Heusler TiCo2Al (space group Fm-3m, No. 225) by DFT-PBEsol => total magnetic moment per atom 0.24 μB per atom [experiment: saturation moment per atom = 0.185 μB]
spinel Fe2PbO4 by DFT (LDA) (remark: not the ground state) => total magnetic moment per atom 1.26 μB per atom
VPt5 (space group Cmmm, No. 65) by DFT-PBEsol => total magnetic moment per atom 0.09 μB per atom
FeNbF6 (space group Fm-3m, No. 225), (001)-plane biaxial strain: +1%, cell clamped out of plane by DFT-PBEsol => total magnetic moment per atom 0.38 μB per atom